{"formula": "MgCd2S3", "sg": "No. 186", "case": "external pressure of 4.5 GPa", "xc": "r2SCAN meta-GGA", "change in volume [%]": -6.266}
{"formula": "Na2TaNbO6", "sg": "No. 146", "case": "(0001) in-plane biaxial strain of -3%", "xc": "DFT (PBE)", "energy relative to the unstrained cell [meV/atom]": 17.40, "mean in-plane stress, positive in tension [GPa]": -7.848}
{"formula": "W6Ir5Pt", "sg": "Pmm2", "xc": "r2SCAN meta-GGA", "volume [Å³ per atom]": 15}
{"formula": "GeSb2Se4", "sg": "No. 119", "xc": "PET-OMat-S (machine-learned potential)", "volume [Å³ per atom]": 27}
{"formula": "SrNi2Sb2", "sg": "No. 115", "xc": "MACE-MPA-0 (machine-learned potential)", "volume [Å³ per atom]": 23}
{"formula": "Pb8S6SeTe", "sg": "No. 166", "case": "uniaxial strain ∥ [0001]: -1.5%", "xc": "WC", "volume [Å³ per atom]": 27}
{"formula": "ZrMoSe2Te2", "sg": "No. 8", "xc": "DFT (PBEsol)", "density of states within about 0.2 eV of the Fermi level [states/eV per atom]": 0.540}
{"formula": "silica", "sg": "No. 20", "case": "uniaxially strained by +3% along [001], zero transverse strain", "xc": "r2SCAN meta-GGA", "energy relative to the unstrained cell [meV/atom]": 2.286, "uniaxial stress, positive in tension [GPa]": 1.900}
{"formula": "SnGeSi2O8", "sg": "No. 5", "case": "(001) in-plane biaxial strain of +2.4%", "xc": "DFT (PBEsol)", "longest distance from Ge to its first shell of neighbours [Å]": 1.742, "strain normal to the (001) plane [%]": -0.547}
{"formula": "γ-CuTi-type TiAg", "case": "(001) in-plane biaxial strain of +0.75%", "xc": "PW91", "density of states within about 0.2 eV of the Fermi level [states/eV per atom]": 0.451, "energy relative to the unstrained cell [meV/atom]": 0.883, "mean in-plane stress, positive in tension [GPa]": 0.871}
{"formula": "WZ aluminum arsenide", "case": "(0001) in-plane biaxial strain of +1.5%", "xc": "r2SCAN meta-GGA", "energy relative to the unstrained cell [meV/atom]": 5.455, "mean in-plane stress, positive in tension [GPa]": 2.529}
{"formula": "Co2Pt3Al5", "sg": "No. 65", "xc": "DFT (PBEsol)", "density of states within about 0.2 eV of the Fermi level [states/eV per atom]": 0.503, "spin polarisation near the Fermi level [%]": -12.12, "largest spin moment on one atom [μB]": 0.632}
{"formula": "L12 LuGa3", "xc": "DFT (PBE)", "formation energy [eV per atom]": -0.5, "measured": "formation enthalpy = -209 kJ/mol, or -0.541 eV/atom (high-temperature direct synthesis calorimetry)"}
{"formula": "HgZnCl4", "case": "isolated sheet", "xc": "HSE06@PBE", "computed smallest direct gap [eV]": 3.763}
{"formula": "HfZr5C3N3", "sg": "No. 8", "case": "lattice fixed to that of HfTi5C3N3", "xc": "SCAN", "computed band gap [eV]": 0.0}
{"formula": "antifluorite lithium oxide", "xc": "HSE06@PBE", "computed smallest direct gap [eV]": 7.096}
{"formula": "Hf2NbVSi4", "sg": "No. 47", "case": "lattice fixed to that of Ti2NbVSi4", "xc": "rSCAN", "density of states within about 0.2 eV of the Fermi level [states/eV per atom]": 0.471}
{"formula": "MgMo4Al", "sg": "No. 12", "case": "(001) in-plane biaxial strain of -1.2%", "xc": "r2SCAN meta-GGA", "volume [Å³ per atom]": 16}
{"formula": "cobalt(II) iodide", "sg": "No. 166", "case": "external pressure of 3 GPa", "xc": "rev-vdW-DF2", "magnetic moment [μB per atom]": 0.3}
{"formula": "NaCl", "sg": "Fm-3m", "case": "on the lattice of NaBr", "xc": "HSE06+D3(BJ)", "computed smallest direct gap [eV]": 5.764, "measured": "unstrained NaCl (NaCl structure, Fm-3m): band gap = 8.6 eV"}
{"formula": "KLiPdBr4", "sg": "No. 47", "xc": "PET-MAD-S 1.6 (machine-learned potential)", "lowest optical phonon at the zone centre (negative if imaginary) [cm⁻¹]": -154.3}
{"formula": "Fe3Co3PtNi5", "sg": "No. 6", "case": "uniaxially strained by +2.4% along [001], zero transverse strain", "xc": "DFT (PBEsol)", "magnetic moment [μB per atom]": 1.4}
{"formula": "Mo3Sb2", "sg": "No. 166", "case": "external pressure of 3 GPa", "xc": "PET-OMAD-S (machine-learned potential)", "volume [Å³ per atom]": 19}
{"formula": "AgNaBr2", "sg": "No. 166", "xc": "DFT (PBEsol)", "volume [Å³ per atom]": 24}
{"formula": "Heusler Co2MnGa", "sg": "No. 225", "xc": "DFT (PBE)", "volume [Å³ per atom]": 12}
{"formula": "CuAgCr2Ti2S8", "sg": "Imm2", "case": "+3% uniaxial strain along [100]", "xc": "DFT-LDA", "magnetic moment [μB per atom]": 0.4}
{"formula": "TaSi3C4", "sg": "P3m1", "case": "+3% uniaxial strain along [11-20]", "xc": "PET-MAD-S 1.6 (machine-learned potential)", "energy relative to the unstrained cell [meV/atom]": 11.58, "uniaxial stress, positive in tension [GPa]": 10.83}
{"formula": "CdZn2S2Se", "sg": "P3m1", "case": "+1.2% biaxial strain in the (0001) plane", "xc": "PBE+D3(BJ)", "electron effective mass [electron masses]": 0.13}
{"formula": "MoVP2I2", "sg": "No. 187", "case": "external pressure of 1 GPa", "xc": "r2SCAN meta-GGA", "density of states within about 0.2 eV of the Fermi level [states/eV per atom]": 0.435, "spin polarisation near the Fermi level [%]": 96.46, "largest spin moment on one atom [μB]": 1.666}
{"formula": "SnPbGe2", "sg": "No. 25", "xc": "MACE-MPA-0 (machine-learned potential)", "volume [Å³ per atom]": 31}
{"formula": "hexagonal close-packed nickel", "case": "uniaxial strain ∥ [1-100]: -0.8%", "xc": "DFT-LDA", "density of states within about 0.2 eV of the Fermi level [states/eV per atom]": 1.958, "spin polarisation near the Fermi level [%]": -83.02, "largest spin moment on one atom [μB]": 0.676, "energy relative to the unstrained cell [meV/atom]": 0.572, "uniaxial stress, positive in tension [GPa]": -2.485, "measured": "unstrained Ni (Fm-3m): ordered moment = 0.6 μB (for Ni, reduced to saturation at 0 K)"}
{"formula": "barium manganate(V)", "sg": "No. 166", "case": "uniaxial strain ∥ [0001]: +1.5%", "xc": "HSE06 hybrid DFT", "computed band gap [eV]": 3.2}